r²SCAN+U+rVV10 predicts that monoclinic RbTlCuBr4 in P2_1, #4 has a magnitude of ms(Cu) with SOC of 0.44 μ_B.
r2SCAN predicts that tetragonal Y2MgSi2 in P4/mbm, #127 has a L* (CIELAB colour) of 75, a CIELAB red-green coordinate a* of -2, a CIELAB yellow-blue coordinate b* of 0.00 and a chroma C* of 2.
r²SCAN+U+rVV10 predicts that trigonal RbAgMnBr6 in P312, #149 has an electric field gradient Vzz at Rb of -2.20 ×10²¹ V/m², an electric field gradient asymmetry η at the rubidium nucleus of 0.00, an absolute value of the nuclear quadrupole coupling constant of rubidium of 7.10 MHz, a highest-frequency Rb NQR line of 3.55 MHz, an electric field gradient Vzz at Ag of 1.16 ×10²¹ V/m² and an electric field gradient asymmetry η at the silver nucleus of 0.00.
r²SCAN + spin-orbit coupling predicts that tetragonal Na2SnGeO5 in P4/nmm, #129 has a hole-band spin splitting of 0.00 meV, an α (VB spin splitting) of 0.00 eV Å, an energy separation of the spin-split conduction bands of 0.00 meV and a CB spin-splitting coefficient α of 0.00 eV Å.
r²SCAN+rVV10 gives C22H16CoN14S2 in P-1 a ratio of bulk to shear moduli (K/G) of 2.41, a longitudinal sound velocity vL of 4.13 km/s, a shear wave velocity of 2.13 km/s, an average sound velocity of 2.39 km/s, a Debye temperature θD of 326 K and a minimal lattice thermal conductivity (k_min) of 0.98 W/mK.
r2SCAN gives tetragonal TaRhPd2 in P4/mmm, #123 a L* (CIELAB colour) of 83, a CIELAB red-green coordinate a* of -1, a CIELAB yellow-blue coordinate b* of 0.00 and a chroma C* of 1.
r²SCAN+U gives triclinic NiSeO2 in P1, #1 a maximum sphere-projected spin moment of 1.62 μ_B.
r2SCAN predicts that Ra2Si5N8 in Pmn21 has an occupation n_3p per Si atom of 1.2, a normalized first moment of the occupied Si 3p projected density of states about the VBM of -5.09 eV, an occupation n_2p per N atom of 4.6 and a normalized first moment of the occupied N 2p projected density of states about the VBM of -3.31 eV.
r2SCAN predicts that orthorhombic Mg2Ag7ZnSb2 in Cmmm, #65 has a calculated band gap of 0.0 eV.
r²SCAN+U predicts that orthorhombic Ba2YFeO5 in Cmc2_1, #36 has a magnetization M of 0.0 μB per atom.
r²SCAN+U predicts that KCo(CO3)(PO4) in P-1 has a shortest C–O distance of 1.22 Å, a shortest P–O distance of 1.52 Å, a shortest Co–O distance of 1.85 Å and a shortest K–O distance of 2.79 Å.
Experiment gives Li2W2O7 (P-1) an optical gap of 4.03 eV (powder, absorption onset in UV-Vis diffuse reflectance). HSE06 predicts that Li2W2O7 in P-1 has a calculated Eg^dir of 5.20 eV, a calculated band gap with SOC of 5.11 eV and a calculated lowest direct bandgap including spin-orbit interaction of 5.17 eV.
r2SCAN gives orthorhombic Pd5PtSb2 in Pbam, #55 a ratio of absorption cross-section to particle volume for a small sphere suspended in water at wavelengths of 400 to 700 nm of 13 μm²/μm³ and a ratio of absorption cross-section to particle volume for a small sphere suspended in water at wavelengths of 700 to 1350 nm of 4.8 μm²/μm³.
r²SCAN+rVV10 gives monoclinic C4H6O6Zn in P2_1/c, #14 a ∂Eg/∂p of -77.2 meV/GPa, a calculated bandgap volume deformation potential αV of 2.44 eV, a calculated logarithmic volume derivative of the minimum direct bandgap of 2.73 eV and a bulk modulus (K) of 31.6 GPa.
r2SCAN gives hexagonal Sc3NiRu2In3 in P-62m, #189 an elastic constant C11 of 162 GPa, an elastic constant C12 of 116 GPa, an elastic constant C13 of 94.2 GPa, an elastic constant C33 of 137 GPa and an elastic constant C44 of 50.6 GPa.
r2SCAN gives tetragonal ScRuZn in I4mm, #107 a resistivity × MFP, worst axis of 24.7 ×10⁻¹⁶ Ω m².
r2SCAN gives TiFeP in P-62m a magnetization M of 0.0 μB per atom.
r²SCAN+rVV10 gives Ba3Sn2O7 in Cmmm an electron effective mass of 0.34 m_0.
r2SCAN predicts that HfCo2Ni in P4/mmm has a ħω_p (intraband, unscreened) of 3.95 eV, an energy of the lowest-lying plasmon of 15.81 eV, a solar absorptivity of the opaque material of 45 %, a daylight transmittance of a 10 nm film of 12 %, a spectral width of the hyperbolic regime of 0.00 eV and a mean imaginary part of the interband dielectric function from 800 to 2500 nm of 19.
r2SCAN gives tetragonal LaAu12 in I4/mmm, #139 an Au–Au nearest-neighbor distance of 2.77 Å and a shortest La–Au distance of 3.27 Å.
r²SCAN+rVV10 predicts that monoclinic RhBi2 in C2/m, #12 has a mean imaginary part of the interband dielectric function from 800 to 2500 nm of 33.
r2SCAN predicts that monoclinic Ca2La3Pt2 in C2/m, #12 has a L* (CIELAB colour) of 80, a CIELAB red-green coordinate a* of -1, a CIELAB yellow-blue coordinate b* of 12 and a chroma C* of 12.
r2SCAN gives tetragonal Sr2MgRhO6 in I4/m, #87 an electron effective mass of 0.74 m_0.
r2SCAN predicts that tetragonal FePt5Ag2 in I4/mmm, #139 has a ħω_p (intraband, unscreened) of 4.46 eV, a minimum unscreened plasma energy over polarizations of 3.89 eV, a −ε′/ε″ (633 nm) of 0.44, a solar absorptivity of the opaque material of 31 %, a daylight transmittance of a 10 nm film of 16 % and a spectral width of the hyperbolic regime of 0.00 eV.